Ni3Fe [I4/mmm], +1.5% uniaxial strain along [110] by PBE -> net magnetic moment 1.15 μB/atom; vs expt.: unstrained Ni3Fe (Pm-3m): saturation moment per atom 1.183 μB (magnetic induction)
HgPbBi2 [P3m1, #156] by PET-MAD-S 1.6 (machine-learned potential) -> volume 40.0 Å³/atom
Al2TaNbO8 [Pnc2], +1.5% biaxial strain in the (100) plane, other dimensions held by r2SCAN (remark: doubtful) -> mean electron effective mass 1.16 m_e
vacancy-ordered double perovskite Rb2TeCl6 [Fm-3m], -3.6% biaxial strain in the (001) plane by AM05 -> volume 30.9 Å³/atom; vs expt.: unstrained Rb2TeCl6 (Fm-3m): volume 29.77 Å³/atom (diffraction)
double perovskite strontium gadolinium tantalate by PBE+U -> lattice constant a 5.875 Å, lattice constant b 5.988 Å, lattice constant c 10.20 Å, β of the conventional cell 124.9 °
WPt [P4/mmm, #123], under uniaxial strain of -4.5% in the [110] direction by r2SCAN -> volume 15.2 Å³/atom
rocksalt titanium mononitride by GFN1-xTB (tight binding) (remark: without LO-TO splitting) -> highest zone-center phonon frequency 286 cm-1
WTaSTe3 [P3m1], at 4 GPa by r2SCAN+rVV10 -> theoretical band gap 0.00 eV